{"compound": "Cu₂O₂Pb", "space_group": "C2/c", "system": "on the r2SCAN structure", "method": "r2SCAN with independent particles and HSE06's gap, where absorption reaches 1 per μm", "remark": "by direct transitions alone, 0.81 eV above the indirect gap", "computed optical gap [eV]": 2.40, "observed": "band gap 1.7 eV (powder, optical measurement)"}